Simulation summary

Compound & Space group & Case & experiment & Functional & Remark & Result \\
\hline
MoCu3S4 & Ima2 & - & - & HSE06 & - & calculated band gap 0.0 eV \\
PdIr₅ & #6 & under 4 GPa & - & PBEsol & - & density of states within about 0.2 eV of the Fermi energy 1.298 states/eV per atom \\
Pb3Cl4Br2 & P-3m1 & - & - & HSE06 & - & elastic tensor component C33 31.79 GPa; elastic tensor component C44 17.60 GPa; VRH Poisson's ratio 0.368; polycrystalline P-wave velocity 2.850 km s⁻¹; polycrystalline transverse sound velocity 1.304 km s⁻¹; Debye temperature ΘD from the average sound velocity 140.1 K \\
Ni₅CuAg₂Ru₄ & #8 & ordering with Cm symmetry, 22% of pairs unlike & - & r2SCAN & - & ρ_calc 10.25 g/cm^3; average nearest-neighbor distance 2.546 Å; cell parameter a 5.283 Å; b-axis lattice constant 8.571 Å; lattice parameter c 7.114 Å; cell angle beta (conventional cell) 100.7 ° \\
ZrPbN₂ & #166 & - & - & evGW0@r²SCAN & - & calculated band gap 0.3 eV \\
ordered CaS₀.₈Se₀.₂ & #12 & - & - & HSE06 & - & cell parameter a 13.49 Å; b-axis lattice constant 4.065 Å; lattice parameter c 9.964 Å; ρ_calc 2.848 g/cm^3; average nearest-neighbor distance 2.848 Å; cell angle beta (conventional cell) 119.5 ° \\
Pd₅Pt₂ & #12 & under biaxial strain of +2% in the (001) plane & - & r2SCAN & - & longest Pd–X distance (X = first-shell neighbor) 2.839 Å; lattice strain Δd/d0 of the (001) planes -2.714 % \\
NbNO₅ & #129 & - & - & rSCAN & doubtful: it includes the strain energy of another functional's geometry & formation energy from the elements -1.2 eV atom⁻¹ \\
Zr2N2O & I4/mmm & +3% biaxial strain in the (100) plane, other dimensions held & - & PBEsol & - & εs 18 \\
ordered Hg₀.₂Zn₀.₈Te & #160 & +2% axial strain in the [0001] direction & - & r2SCAN & - & orientationally averaged effective hole mass (harmonic average) 0.236 m0; strain-induced change in total energy 2.744 meV/atom; longitudinal stress in uniaxial tension (+) or compression (−) 1.506 GPa \\
GaLa₂O₂ & #139 & - & - & HSE06 & - & calculated band gap 0.0 eV \\
In5AsAlP7 & R3m & -1% biaxial strain in the (0001) plane & - & PET-OMat-S (machine-learned potential) & - & strain-induced change in total energy 2.107 meV/atom; average in-plane stress (σxx + σyy)/2 (tensile > 0) -1.347 GPa \\
BaSrIn4O8 & P-31m & - & - & DD-r²SCANH & - & calculated lowest direct bandgap 3.700 eV \\
GaCdZnLiSe₄ & #82 & under biaxial strain of +1.5% in the (110) plane & - & PET-OMat-S (machine-learned potential) & - & volume 26 Å^3/atom \\
In₃BAs₄ & #166 & under 6 GPa & - & PBEsol & - & calculated band gap 0.0 eV \\
CuPdCo₄ & #174 & - & - & EAM (force field) & - & K0 165 GPa \\
MnZrO3 & R3c & - & - & HSE06 & - & calculated band gap 4.6 eV \\
Pb₅Ge₄Si₇ & #6 & - & - & r2SCAN & - & density of states within about 0.4 eV of the Fermi energy 0.201 states/eV per atom \\
PtNi₂IrSc₂ & #15 & +1.12% shear, axes [001] and [010] & - & r2SCAN & - & average nearest-neighbor distance 2.584 Å; shortest center-to-vertex distance in the Ni coordination polyhedron 2.378 Å; longest Ni–X distance (X = first-shell neighbor) 3.053 Å \\
Ti3Cr2C2N3 & I4mm & on the lattice of Zr3Cr2C2N3 & - & HSE06 & - & maximum local spin moment 3.011 Bohr magnetons \\
ordered Nb₀.₇₅Ta₀.₂₅Ru & #123 & - & - & r2SCAN & - & K0 242 GPa \\
PbCs₂F₂Br₂Cl₂ & #69 & - & - & PET-MAD-S 1.6 (machine-learned potential) & - & volume 32 Å^3/atom \\
Ge2Te5 & C2/m & +5.4% shear strain between [100] and [010] & - & B3LYP & doubtful & calculated lowest direct bandgap 1.135 eV \\
zinc selenide & #225 & - & ZnSe (F-43m): volume 22.76 Å³/atom (diffraction) & PBEsol & - & volume 18 Å^3/atom \\
AgCa₂LiCl₆ & #146 & - & - & LDA (VWN) & - & electron band mass 0.48 m0 \\
Mn₃Fe₅ & #139 & - & - & MEAM (force field) & - & Voigt–Reuss–Hill shear modulus 76.63 GPa; VRH Young's modulus 197.2 GPa; elastic tensor component C11 273.1 GPa; elastic tensor component C12 61.73 GPa; elastic tensor component C13 125.0 GPa; elastic tensor component C33 217.9 GPa \\
Pb5HgS3Te3 & P3m1 & - & - & TM & - & formation energy from the elements -0.4 eV atom⁻¹ \\
monoclinic TaBiBa₂O₆ & - & -0.75% axial strain in the [001] direction & - & LDA & - & strain-induced change in total energy 0.473 meV/atom; longitudinal stress in uniaxial tension (+) or compression (−) -1.349 GPa \\
SrPd2AsP3 & Imm2 & -1.6% biaxial strain in the (010) plane & - & LDA & - & calculated band gap 0.0 eV \\
Cu₂PtSc₂ & #139 & - & - & vdW-DF3-opt2 & - & density of states within about 0.2 eV of the Fermi energy 0.393 states/eV per atom \\
Ta2W3Mo2 & R-3m & - & - & PBEsol & - & K0 280 GPa \\
GaIr & #14 & - & - & r2SCAN & - & ρ_calc 15.30 g/cm^3; average nearest-neighbor distance 2.537 Å; cell parameter a 4.822 Å; b-axis lattice constant 4.830 Å; lattice parameter c 5.533 Å; cell angle beta (conventional cell) 118.1 ° \\